Calculated properties

crystal; symmetry; case; method; remark; result; expt.
cubic TiPb2SiO6; Fm-3m; -; DFT-HSE06; -; calculated band gap 2.83 eV; -
BaSrZr2O6; Pmm2; -; SevenNet-0 (machine-learned potential); -; "modulus of rigidity (Hill average) 74.73 GPa; E_VRH 191.1 GPa; Poisson's ratio (Voigt–Reuss–Hill average) 0.278; longitudinal acoustic velocity (polycrystalline average) 6.638 km s⁻¹; transverse elastic wave velocity in the polycrystal 3.678 km s⁻¹; Debye temperature derived from elastic moduli 493.2 K"; -
zinc-blende GaSb; F-43m; +2.4% biaxial strain in the (110) plane; revPBE; -; strain-induced change in total energy 8.908 meV per atom; -
trigonal Cu2AgNi; P-3m1; -; WC; -; "electronic density of states near the Fermi level (within about 0.2 eV) 0.533 states/eV per atom; average band velocity magnitude at EF 5.361 10⁵ m/s; electron spin polarization in an energy window around EF -18.40 %"; -
In6AlAs7; Cm; -; MACE-MPA-0 (machine-learned potential); -; lowest q = 0 optical phonon frequency ν_opt (minus sign if imaginary) 43.69 cm^-1; -
PbNi3SnS2; R-3m; -1.2% biaxial strain in the (0001) plane; RPBE; -; mean atomic volume 18.3 Å³ per atom; -
orthorhombic CoTl2Na3O4; Pmn2_1; -; PBE+U; -; magnetic moment 0.40 Bohr magnetons per atom; -
triclinic Sc3LuLa4O12; P-1; +2% uniaxial strain along [001]; DFT-r2SCAN; -; CBM effective mass 1.49 m₀; -
Mg2Pb; Fm-3m; +3% uniaxial strain along [001]; DFT-r2SCAN; -; mean atomic volume 26.9 Å³ per atom; unstrained Mg2Pb (Fm-3m): volume = 26.62 Å³/atom (diffraction)
bcc elemental iron; Im-3m; -; DFT-PBEsol; -; "electronic density of states near the Fermi level (within about 0.2 eV) 0.948 states/eV per atom; average band velocity magnitude at EF 4.143 10⁵ m/s; electron spin polarization in an energy window around EF 45.17 %; modulus of rigidity (Hill average) 103.2 GPa; E_VRH 268.8 GPa; C11 330.1 GPa"; shear modulus = 82 GPa (polycrystal, electrolytic), Young's modulus = 197 GPa (298 K), C11 = 230 GPa (bcc)
monoclinic GeSi2; Cm; -0.8% uniaxial strain along [010]; GFN1-xTB (tight binding); -; "strain-induced change in total energy 0.523 meV per atom; σ (uniaxial, tension positive) -0.837 GPa"; -
orthorhombic PTaO4; Cmmm; -; DFT-PBE; -; compression modulus 93 GPa; -
L10 NiPt; P4/mmm; no spin; DFT (LDA); -; electronic density of states near the Fermi level (within about 0.4 eV) 1.713 states/eV per atom; -
rhombohedral Sc2Zn3O6; R3m; on the lattice of Zn3In2O6; DFT-PBEsol; -; mh* (harmonic average over directions) 0.910 m₀; -
hexagonal Na6CS; P-6m2; -; DFT-PBEsol; -; E_f 0.15 eV/atom; -
monoclinic TiSi2O6; C2; +2% uniaxial strain along [010]; LAK; -; calculated lowest direct band-gap energy E_dir 4.883 eV; -
TiWCu2; P4mm; -; SevenNet-0 (machine-learned potential); doubtful: it relaxed to a cell whose proportions differ from the given one's by over 8%; "modulus of rigidity (Hill average) 48.96 GPa; E_VRH 135.4 GPa; C11 236.5 GPa; C12 179.3 GPa; C13 174.2 GPa; C33 217.0 GPa"; -
Pt2Pd2GeSi3; Pm; -2.4% biaxial strain in the (001) plane; DFT-r2SCAN; -; calculated band gap 0.00 eV; -
TaGe2; P6222; -; PET-OMat-S (machine-learned potential); -; E_f -0.23 eV/atom; -
rhombohedral NbZr2HfO8; R-3m; -; PET-OMat-S (machine-learned potential); -; mean atomic volume 11.0 Å³ per atom; -
KAlSTe; Pmm2; -; TPSS; -; calculated band gap 0.32 eV; -
tetragonal CrFe2Rb5O6; I-42d; -; PBE+U; -; largest atomic spin magnetic moment 3.650 Bohr magnetons; -
cubic PtRbCsI6; F-43m; -2.4% biaxial strain in the (111) plane, other dimensions held; HSE06@PBE; -; calculated lowest direct band-gap energy E_dir 1.086 eV; -
SiO2; Ima2; +1.5% shear strain between [001] and [100]; DFT-PBE; -; "strain-induced change in total energy 0.278 meV per atom; shearing stress (τ) 0.282 GPa"; -
tetragonal PbCdCoFe; P4mm; -; SevenNet-l3i5 (machine-learned potential); -; E_f 0.46 eV/atom; -
ScGaN2; R-3m; -; DFT-PBE; -; mean atomic volume 10.7 Å³ per atom; -
rhombohedral Cu6Pt; R-3m; -; EAM (force field); -; lowest q = 0 optical phonon frequency ν_opt (minus sign if imaginary) 36.76 cm^-1; -
monoclinic GeSi2O6; C2; +2% uniaxial strain along [001]; DFT-PBE; -; CBM effective mass 0.64 m₀; -
MoFePt2; Pmmm; -; rSCAN; -; "electronic density of states near the Fermi level (within about 0.4 eV) 0.707 states/eV per atom; largest atomic spin magnetic moment 3.084 Bohr magnetons"; -
ZrMoO4; P21; -; DFT-PBEsol; -; mean atomic volume 10.9 Å³ per atom; -
tetragonal Al2NiCo; P4/mmm; at 8 GPa; DFT (LDA); -; "cell parameter a 2.764 Å; c 5.623 Å; crystallographic density Dx 6.635 g/cm3; mean nearest-neighbour (NN) spacing 2.402 Å; shortest center-to-vertex distance in the Ni coordination polyhedron 2.418 Å; distance from nickel to the furthest atom in its first coordination sphere 2.418 Å"; -
MgZnO2; P3m1; +1% biaxial strain in the (0001) plane; rigid-ion Morse (force field); -; lowest q = 0 optical phonon frequency ν_opt (minus sign if imaginary) 144.5 cm^-1; -